Relaxed structures from a DFT study of interstitial Cr in SiC (F-43m)

They can include metastable forms and reference structures, such as a clean host or a free molecule. Learned potentials proposed many of the starting structures, and made any amorphous part.

A periodic cell (C36CrSi36, charge +1, net moment 5 μB), relaxed in DD-RSH-CAM with forces of up to 0.15 eV/Å left:
73
Lattice="0 -4.3567 8.7134 8.7134 0 4.3567 -4.3567 8.7134 0" pbc="T T T"
C 1.085 1.087 1.082
C -1.094 3.25 1.086
Si 2.168 0.008 2.179
Si 0.005 2.171 2.165
Si -2.176 4.349 2.166
Si 2.167 4.336 2.167
Si 0.009 6.531 2.179
C -1.081 1.058 3.225
C -1.093 5.445 3.247
C 1.081 -1.092 3.251
C 3.261 1.078 3.26
C 1.084 3.256 3.252
C 3.229 5.421 3.278
C 1.089 7.62 3.263
Si -0.007 -0.011 4.342
Si 4.35 -0.01 4.346
Si 2.182 2.173 4.332
Si 4.346 4.348 4.348
Si 0.021 4.375 4.32
Si -2.179 6.542 4.33
Si 8.682 0.018 4.374
Si 6.525 2.16 4.363
Si 2.164 6.536 4.36
C 3.265 -1.104 5.431
C 1.111 1.058 5.414
C 5.435 1.073 5.44
C -1.043 3.309 5.377
C 3.256 3.259 5.428
C 1.087 5.442 5.437
C -3.287 5.465 5.412
C 3.257 7.614 5.439
C 5.42 5.425 5.462
Si -0.006 -2.187 6.532
Si 2.181 -0.026 6.522
Si 6.519 -0.023 6.516
Cr -2.185 2.167 6.524
Si 0.145 2.169 6.521
Si 4.334 2.162 6.508
Si 2.186 4.36 6.516
Si -2.18 4.5 6.522
Si 0.007 6.535 6.515
Si 4.339 6.535 6.537
C 1.089 -1.108 7.616
C 5.439 -1.104 7.609
C 3.252 1.076 7.604
C 1.112 3.279 7.626
C 5.416 3.272 7.582
C 3.262 5.436 7.613
C -1.074 5.468 7.629
C -1.04 1.025 7.667
C -3.327 3.314 7.665
Si 6.525 2.166 8.549
Si 2.172 -2.183 8.715
Si 6.521 -2.2 8.691
Si 0.021 -0.033 8.73
Si 4.324 -0.037 8.677
Si 2.173 2.162 8.701
Si -0.004 4.353 8.703
Si 4.348 4.351 8.699
Si -2.183 2.176 8.854
C 5.382 1.026 9.74
C 5.434 -3.272 9.79
C 3.255 -1.102 9.795
C 7.63 -1.128 9.772
C 1.092 1.081 9.801
C -1.074 3.282 9.823
C 3.231 3.282 9.779
Si 4.335 -2.2 10.877
Si 6.523 -0.163 10.883
Si 4.198 2.173 10.885
Si 2.157 4.365 10.889
C 7.61 -3.267 11.974
C 5.415 -1.131 11.992

A periodic cell (C36CrSi36), relaxed in DD-RSH-CAM with forces of up to 0.13 eV/Å left:
73
Lattice="0 -4.3567 8.7134 8.7134 0 4.3567 -4.3567 8.7134 0" pbc="T T T"
C 1.102 1.099 1.092
C -1.082 3.255 1.095
Si 2.184 0.009 2.183
Si 0.007 2.177 2.182
Si -2.164 4.336 2.199
Si 2.167 4.331 2.168
Si 0.028 6.529 2.197
C 1.091 -1.078 3.254
C -1.078 1.078 3.254
C 3.273 1.091 3.266
C 1.099 3.252 3.251
C -1.076 5.444 3.265
C 3.227 5.416 3.269
C 1.103 7.629 3.275
Si 0.03 4.351 4.335
Si -2.167 6.56 4.328
Si -0.002 0.003 4.355
Si 4.362 0.005 4.354
Si 8.664 0.059 4.408
Si 2.186 2.181 4.351
Si 6.532 2.183 4.363
Si 4.361 4.367 4.351
Si 2.179 6.537 4.356
C 3.274 -1.087 5.434
C 1.098 1.078 5.431
C 5.448 1.087 5.447
C -1.024 3.288 5.379
C 3.271 3.27 5.44
C 1.098 5.444 5.434
C -3.274 5.493 5.407
C 3.268 7.617 5.449
C 5.442 5.412 5.492
Si -2.082 4.524 6.433
Si 0.002 -2.167 6.533
Si 2.179 -0.008 6.528
Si 6.533 -0.003 6.536
Si 0.063 2.18 6.535
Si 4.348 2.173 6.529
Si 2.185 4.361 6.526
Si 0.023 6.549 6.513
Si 4.359 6.535 6.547
Cr -2.363 2.346 6.713
C 1.105 -1.108 7.62
C 5.453 -1.098 7.606
C -1.009 1.017 7.645
C 3.26 1.08 7.611
C 1.09 3.279 7.621
C 5.432 3.264 7.622
C 3.268 5.443 7.624
C -1.053 5.488 7.622
C -3.326 3.373 7.693
Si 6.524 2.17 8.649
Si 2.19 -2.177 8.712
Si 6.532 -2.18 8.707
Si 0.023 -0.028 8.712
Si 4.356 -0.026 8.683
Si 2.157 2.163 8.691
Si -0.005 4.356 8.705
Si 4.359 4.353 8.717
Si -2.067 2.069 8.879
C 5.424 1.008 9.717
C 5.443 -3.267 9.796
C 3.266 -1.097 9.795
C 7.628 -1.095 9.792
C 1.093 1.077 9.803
C -1.054 3.274 9.845
C 3.221 3.272 9.77
Si 4.199 2.065 10.775
Si 4.353 -2.18 10.883
Si 6.522 -0.061 10.895
Si 2.168 4.362 10.888
C 7.616 -3.256 11.973
C 5.433 -1.099 11.991

A periodic cell (C36CrSi36, charge -1, net moment 3 μB), relaxed in DD-RSH-CAM with forces of up to 0.21 eV/Å left:
73
Lattice="0 -4.3567 8.7134 8.7134 0 4.3567 -4.3567 8.7134 0" pbc="T T T"
Si -0.017 0.028 0.023
C 1.09 1.095 1.095
C -1.085 3.26 1.098
Si 2.174 0.014 2.182
Si 0.012 2.177 2.178
Si -2.173 4.359 2.177
Si 0.024 6.54 2.179
C -1.077 1.067 3.238
C 1.088 -1.08 3.259
C 3.27 1.086 3.265
C 1.095 3.264 3.259
C 3.243 5.431 3.281
C -1.081 5.456 3.252
C 1.099 7.628 3.273
Si 2.187 2.181 4.342
Si 0.029 4.379 4.335
Si -2.179 6.547 4.336
Si -0.003 0.001 4.358
Si 4.361 0.001 4.356
Si 6.527 2.173 4.374
Si 4.365 4.365 4.355
Si 2.178 6.543 4.367
C 3.276 -1.102 5.436
C 1.121 1.064 5.417
C -1.022 3.321 5.393
C 3.264 3.269 5.433
C -3.283 5.478 5.415
C 1.099 5.45 5.441
C 5.441 1.081 5.451
C 5.429 5.432 5.475
C 3.264 7.622 5.451
Si 0 -2.181 6.536
Si 2.181 -0.02 6.523
Si 6.524 -0.012 6.529
Cr -2.168 2.195 6.534
Si 0.154 2.166 6.534
Si 4.343 2.175 6.519
Si 2.191 4.369 6.525
Si -2.185 4.509 6.527
Si 0.017 6.534 6.523
Si 4.351 6.54 6.546
C 1.096 -1.105 7.622
C 5.444 -1.1 7.614
C 3.254 1.081 7.606
C 1.122 3.286 7.634
C 5.424 3.279 7.591
C 3.269 5.443 7.624
C -1.065 5.472 7.637
C -1.02 1.036 7.674
C -3.315 3.334 7.681
Si 6.508 2.161 8.579
Si 2.176 -2.184 8.721
Si 6.525 -2.191 8.704
Si 0.029 -0.019 8.732
Si 4.336 -0.024 8.687
Si 2.179 2.171 8.711
Si 0.009 4.36 8.71
Si 4.364 4.356 8.714
Si -2.177 2.174 8.852
C 5.383 1.024 9.742
C 5.439 -3.265 9.8
C 3.259 -1.098 9.799
C 7.63 -1.114 9.785
C 1.103 1.086 9.808
C -1.065 3.288 9.829
C 3.243 3.283 9.791
Si 4.349 -2.187 10.884
Si 6.509 -0.125 10.882
Si 2.176 -0.009 10.887
Si 4.24 2.172 10.884
Si 2.166 4.374 10.892
C 7.612 -3.257 11.984
C 5.425 -1.12 12.001

A periodic cell (C36CrSi36, charge -2), relaxed in DD-RSH-CAM with forces of up to 0.13 eV/Å left:
73
Lattice="0 -4.3567 8.7134 8.7134 0 4.3567 -4.3567 8.7134 0" pbc="T T T"
Si -0.001 0.004 0.014
C 1.093 1.085 1.089
C -1.076 3.248 1.094
Si 2.184 -0.002 2.162
Si 0.008 2.168 2.175
Si -2.165 4.345 2.168
Si 0.029 6.529 2.166
C 1.093 -1.09 3.246
C -1.084 1.069 3.244
C -1.072 5.445 3.244
C 3.279 1.078 3.254
C 1.103 3.253 3.251
C 3.267 5.434 3.261
C 1.105 7.621 3.261
Si 4.367 -0.008 4.346
Si 2.19 2.17 4.34
Si 0.029 4.352 4.337
Si 4.375 4.361 4.342
Si -2.169 6.537 4.328
Si 2.193 6.535 4.348
Si -0.005 -0.002 4.352
Si 6.539 2.176 4.359
C 3.283 -1.11 5.425
C 1.127 1.048 5.413
C 5.447 1.077 5.44
C -0.965 3.296 5.427
C 3.269 3.26 5.427
C 1.107 5.442 5.425
C -3.281 5.479 5.407
C 3.265 7.616 5.444
C 5.443 5.418 5.461
Si -0.001 -2.177 6.532
Si 2.184 -0.032 6.517
Si 6.531 -0.016 6.525
Si 0.133 2.15 6.528
Cr -2.182 2.22 6.502
Si 4.351 2.166 6.516
Si 2.191 4.356 6.519
Si -2.204 4.477 6.514
Si 0.02 6.521 6.51
Si 4.36 6.53 6.528
C 1.101 -1.116 7.62
C 5.449 -1.115 7.595
C 3.257 1.067 7.597
C 1.123 3.272 7.632
C 5.437 3.267 7.589
C 3.277 5.435 7.617
C -1.062 5.466 7.618
C -1 1.028 7.677
C -3.252 3.33 7.736
Si 6.474 2.135 8.635
Si 2.181 -2.199 8.71
Si 6.537 -2.188 8.699
Si 0.02 -0.013 8.716
Si 4.344 -0.044 8.682
Si 2.187 2.16 8.71
Si 4.376 4.339 8.714
Si 0.012 4.354 8.699
Si -2.172 2.165 8.81
C 5.367 0.98 9.709
C 5.452 -3.269 9.792
C 3.259 -1.117 9.79
C 7.63 -1.105 9.783
C 1.115 1.071 9.806
C -1.052 3.273 9.812
C 3.256 3.272 9.789
Si 4.311 2.134 10.82
Si 4.362 -2.185 10.875
Si 6.531 -0.057 10.883
Si 2.194 -0.017 10.88
Si 2.182 4.362 10.883
C 7.619 -3.264 11.98
C 5.439 -1.111 11.985

A periodic cell (C36CrSi36, charge -2, net moment 2 μB), relaxed in DD-RSH-CAM with forces of up to 0.13 eV/Å left:
73
Lattice="0 -4.3567 8.7134 8.7134 0 4.3567 -4.3567 8.7134 0" pbc="T T T"
C 1.1 1.085 1.087
C -1.079 3.247 1.091
Si 2.186 0.003 2.175
Si 0.018 2.17 2.171
Si -2.164 4.347 2.17
Si 0.024 6.528 2.172
C -1.071 1.061 3.23
C 1.105 3.253 3.249
C -1.08 5.447 3.247
C 1.095 -1.09 3.253
C 3.281 1.079 3.255
C 3.25 5.423 3.274
C 1.102 7.62 3.259
Si 4.367 -0.008 4.348
Si 2.198 2.174 4.335
Si 0.027 4.366 4.324
Si 4.371 4.355 4.343
Si -2.169 6.54 4.334
Si 0 -0.004 4.351
Si 8.702 0.013 4.37
Si 6.543 2.167 4.358
Si 2.184 6.536 4.355
C 3.283 -1.106 5.431
C 1.126 1.062 5.413
C 5.453 1.074 5.44
C -1.017 3.308 5.374
C 3.273 3.26 5.429
C 1.108 5.439 5.43
C -3.273 5.466 5.414
C 3.267 7.611 5.442
C 5.436 5.423 5.465
Si 0.008 -2.184 6.532
Si 2.189 -0.023 6.519
Si 6.535 -0.021 6.524
Cr -2.173 2.174 6.526
Si 0.134 2.166 6.524
Si 4.353 2.166 6.514
Si 2.196 4.357 6.522
Si -2.169 4.48 6.521
Si 0.021 6.524 6.512
Si 4.357 6.533 6.538
C 1.111 -1.112 7.616
C 5.45 -1.109 7.604
C 3.264 1.074 7.602
C 1.125 3.272 7.628
C 5.432 3.268 7.588
C 3.276 5.433 7.616
C -1.058 5.462 7.627
C -1.014 1.017 7.677
C -3.317 3.316 7.675
Si 6.536 2.167 8.582
Si 2.187 -2.193 8.713
Si 6.538 -2.193 8.695
Si 0.03 -0.032 8.723
Si 4.348 -0.03 8.683
Si 2.187 2.161 8.706
Si 0.008 4.348 8.699
Si 4.37 4.347 8.709
Si -2.166 2.171 8.832
C 5.387 1.019 9.732
C 5.449 -3.272 9.787
C 3.27 -1.107 9.789
C 7.643 -1.123 9.775
C 1.11 1.073 9.804
C -1.058 3.277 9.821
C 3.25 3.277 9.781
Si 4.359 -2.192 10.875
Si 6.539 -0.129 10.882
Si 2.192 -0.02 10.881
Si 4.245 2.171 10.879
Si 2.176 4.365 10.882
C 7.624 -3.268 11.972
C 5.435 -1.126 11.989

A periodic cell (C36CrSi36, charge -4), relaxed in DD-RSH-CAM:
73
Lattice="0 -4.3567 8.7134 8.7134 0 4.3567 -4.3567 8.7134 0" pbc="T T T"
Si -0.007 0.018 0.013
C 1.088 1.102 1.105
C -1.083 3.256 1.109
Si 2.176 0.005 2.174
Si 0.005 2.18 2.193
Si -2.172 4.361 2.178
Si 0.015 6.54 2.163
C -1.082 1.071 3.248
C -1.077 5.464 3.242
C 1.088 -1.083 3.263
C 3.27 1.086 3.264
C 1.106 3.268 3.252
C 3.251 5.438 3.277
C 1.099 7.63 3.266
Si 2.181 2.184 4.349
Si 0.012 4.369 4.34
Si 4.372 4.378 4.345
Si -2.177 6.532 4.343
Si -0.02 0.008 4.369
Si 4.359 0 4.354
Si 6.531 2.19 4.367
Si 2.191 6.548 4.36
C 3.273 -1.103 5.435
C 1.111 1.069 5.426
C -1.002 3.334 5.357
C 3.267 3.269 5.434
C -3.276 5.463 5.431
C 1.108 5.457 5.431
C 5.439 1.085 5.453
C 5.436 5.44 5.465
C 3.255 7.631 5.458
Si -0.002 -2.18 6.54
Si 2.171 -0.018 6.528
Si 6.525 -0.007 6.544
Cr -2.176 2.178 6.531
Si 0.064 2.178 6.525
Si 4.345 2.179 6.535
Si -2.176 4.412 6.529
Si 2.187 4.365 6.528
Si 0.006 6.519 6.521
Si 4.353 6.542 6.539
C 1.102 -1.114 7.63
C 5.434 -1.106 7.609
C 3.25 1.074 7.604
C 1.116 3.274 7.624
C 5.43 3.277 7.602
C 3.269 5.445 7.624
C -1.071 5.453 7.626
C -1.008 1.012 7.699
C -3.345 3.343 7.708
Si 6.533 2.181 8.647
Si 2.181 -2.199 8.713
Si 6.53 -2.18 8.707
Si 0.01 -0.011 8.722
Si 4.35 -0.011 8.703
Si 2.185 2.173 8.709
Si -0.004 4.345 8.691
Si 4.368 4.349 8.724
Si -2.18 2.187 8.774
C 5.366 1.014 9.725
C 5.439 -3.266 9.795
C 3.259 -1.107 9.791
C 7.629 -1.113 9.79
C 1.114 1.081 9.81
C -1.069 3.285 9.816
C 3.247 3.283 9.794
Si 4.354 -2.177 10.881
Si 6.531 -0.065 10.891
Si 2.197 -0.006 10.887
Si 4.301 2.191 10.895
Si 2.18 4.375 10.89
C 7.605 -3.247 11.992
C 5.425 -1.11 11.994

A periodic cell (C36CrSi36, charge +6), relaxed in DD-RSH-CAM:
73
Lattice="0 -4.3567 8.7134 8.7134 0 4.3567 -4.3567 8.7134 0" pbc="T T T"
C 1.112 1.084 1.073
C -1.101 3.272 1.075
Si 2.179 0.019 2.205
Si 0.015 2.181 2.156
Si 2.161 4.345 2.171
Si -2.17 4.359 2.177
Si 0.024 6.541 2.203
C -1.062 1.066 3.233
C 1.091 -1.083 3.259
C 3.27 1.087 3.267
C 1.083 3.255 3.271
C -1.101 5.44 3.274
C 3.236 5.422 3.291
C 1.094 7.624 3.276
Si 0.018 -0.012 4.344
Si 2.212 2.183 4.336
Si 0.063 4.419 4.295
Si -2.169 6.568 4.34
Si 4.357 0.001 4.354
Si 8.65 0.059 4.417
Si 6.53 2.15 4.376
Si 4.348 4.342 4.365
Si 2.156 6.544 4.369
C 3.277 -1.093 5.442
C 1.126 1.069 5.419
C 5.446 1.079 5.447
C 3.264 3.268 5.437
C -3.282 5.473 5.416
C 3.281 7.608 5.441
C -1.136 3.222 5.487
C 1.082 5.434 5.468
C 5.422 5.43 5.467
Si 0.001 -2.181 6.539
Si 4.37 -2.158 6.522
Si 2.207 -0.021 6.526
Si 6.525 -0.013 6.511
Cr -2.177 2.169 6.532
Si 0.244 2.184 6.523
Si 4.344 2.17 6.5
Si 2.21 4.368 6.527
Si -2.173 4.595 6.527
Si 4.347 6.542 6.565
C 1.085 -1.078 7.606
C 5.467 -1.086 7.63
C -1.135 1.134 7.576
C 3.276 1.1 7.626
C -3.215 3.227 7.571
C 1.115 3.293 7.64
C 5.42 3.283 7.592
C 3.271 5.443 7.623
C -1.065 5.481 7.646
Si 6.536 2.176 8.469
Si 4.293 -0.069 8.64
Si 2.176 -2.16 8.722
Si 6.529 -2.212 8.697
Si 2.182 2.171 8.71
Si 0.012 4.367 8.726
Si 4.348 4.366 8.7
Si 0.059 -0.057 8.767
Si -2.18 2.189 8.953
C 5.441 -3.265 9.8
C 3.272 -1.079 9.814
C 7.642 -1.116 9.774
C 1.078 1.101 9.793
C -1.067 3.291 9.835
C 3.24 3.294 9.784
C 5.494 1.129 9.85
Si 4.337 -2.21 10.885
Si 6.525 -0.246 10.885
Si 4.117 2.186 10.899
Si 2.147 4.371 10.898
C 7.632 -3.276 11.966
C 5.423 -1.127 12

A periodic cell (C36CrSi36, charge -3, net moment 1 μB), relaxed in DD-RSH-CAM:
73
Lattice="0 -4.3567 8.7134 8.7134 0 4.3567 -4.3567 8.7134 0" pbc="T T T"
Si -0.006 0.013 0.011
C 1.096 1.092 1.091
C -1.077 3.247 1.1
Si 2.183 -0.004 2.165
Si 0.013 2.17 2.183
Si -2.163 4.353 2.17
Si 0.023 6.532 2.16
C -1.074 1.061 3.242
C -1.071 5.454 3.241
C 1.096 -1.091 3.25
C 3.279 1.073 3.253
C 1.111 3.255 3.251
C 3.25 5.429 3.274
C 1.105 7.622 3.259
Si 4.367 -0.009 4.348
Si 2.198 2.172 4.336
Si 0.026 4.362 4.329
Si 4.374 4.362 4.341
Si -2.169 6.533 4.331
Si -0.003 -0.007 4.353
Si 6.537 2.175 4.365
Si 2.19 6.542 4.358
C 3.282 -1.111 5.429
C 1.128 1.057 5.413
C 5.447 1.075 5.446
C -1.003 3.319 5.372
C 3.277 3.258 5.427
C 1.113 5.446 5.428
C -3.274 5.465 5.416
C 3.265 7.621 5.447
C 5.444 5.429 5.452
Si 0.003 -2.186 6.534
Si 2.185 -0.03 6.521
Si 6.531 -0.016 6.535
Cr -2.17 2.174 6.527
Si 0.12 2.162 6.523
Si 4.354 2.167 6.526
Si 2.199 4.357 6.517
Si -2.172 4.46 6.521
Si 0.017 6.518 6.515
Si 4.361 6.534 6.527
C 1.109 -1.122 7.621
C 5.445 -1.115 7.607
C 3.259 1.067 7.601
C 1.127 3.27 7.62
C 5.437 3.27 7.595
C 3.279 5.435 7.611
C -1.061 5.454 7.626
C -0.998 0.997 7.667
C -3.332 3.333 7.682
Si 6.538 2.171 8.625
Si 2.188 -2.198 8.711
Si 6.538 -2.197 8.692
Si 0.023 -0.028 8.72
Si 4.353 -0.025 8.69
Si 2.19 2.163 8.7
Si 0.007 4.34 8.69
Si 4.371 4.346 8.708
Si -2.172 2.179 8.778
C 5.376 1.007 9.739
C 5.447 -3.275 9.787
C 3.267 -1.112 9.789
C 7.639 -1.128 9.772
C 1.118 1.073 9.802
C -1.061 3.274 9.806
C 3.248 3.28 9.78
Si 4.357 -2.191 10.874
Si 6.543 -0.12 10.885
Si 2.198 -0.017 10.883
Si 4.26 2.177 10.878
Si 2.181 4.369 10.884
C 7.612 -3.258 11.983
C 5.43 -1.126 11.99

A periodic cell (C36CrSi36, charge +5, net moment 1 μB), relaxed in DD-RSH-CAM:
73
Lattice="0 -4.3567 8.7134 8.7134 0 4.3567 -4.3567 8.7134 0" pbc="T T T"
C 1.111 1.068 1.054
C -1.101 3.254 1.06
Si 0.012 2.159 2.136
Si 2.177 0.004 2.189
Si -2.173 4.338 2.164
Si 0.021 6.521 2.191
C 1.089 -1.098 3.246
C -1.067 1.052 3.211
C 3.268 1.071 3.252
C 1.08 3.238 3.251
C -1.1 5.422 3.258
C 3.236 5.405 3.273
C 1.095 7.607 3.26
Si 0.009 -0.024 4.326
Si 4.358 -0.016 4.338
Si 2.207 2.168 4.318
Si 4.351 4.327 4.349
Si 0.046 4.383 4.294
Si -2.169 6.549 4.324
Si 8.664 0.029 4.383
Si 6.532 2.134 4.357
Si 2.158 6.525 4.353
C 3.277 -1.108 5.426
C 1.123 1.054 5.404
C 5.445 1.062 5.43
C -1.129 3.228 5.441
C 3.263 3.251 5.42
C 1.083 5.418 5.446
C -3.28 5.458 5.402
C 3.28 7.59 5.422
C 5.421 5.412 5.461
Si 0.001 -2.198 6.522
Si 2.205 -0.035 6.512
Si 6.531 -0.03 6.493
Cr -2.176 2.149 6.549
Si 0.231 2.18 6.495
Si 4.345 2.155 6.486
Si 2.208 4.354 6.51
Si -2.156 4.564 6.497
Si 0.017 6.541 6.509
Si 4.345 6.525 6.549
C 1.085 -1.096 7.592
C 5.466 -1.102 7.611
C -1.121 1.094 7.587
C 3.275 1.081 7.609
C -3.23 3.228 7.59
C 1.115 3.276 7.623
C 5.423 3.261 7.573
C 3.27 5.424 7.61
C -1.067 5.466 7.627
Si 6.531 2.154 8.476
Si 4.311 -0.068 8.64
Si 2.178 -2.175 8.703
Si 6.527 -2.228 8.68
Si 0.046 -0.064 8.739
Si 2.18 2.152 8.693
Si 0.005 4.348 8.71
Si 4.354 4.345 8.684
Si -2.187 2.176 8.942
C 5.438 -3.284 9.783
C 3.271 -1.094 9.796
C 7.639 -1.137 9.757
C 1.078 1.082 9.779
C 5.482 1.099 9.795
C -1.068 3.273 9.83
C 3.241 3.274 9.769
Si 4.336 -2.224 10.869
Si 6.516 -0.253 10.857
Si 2.158 -0.031 10.869
Si 4.131 2.151 10.868
Si 2.149 4.353 10.883
C 7.629 -3.291 11.952
C 5.426 -1.144 11.983
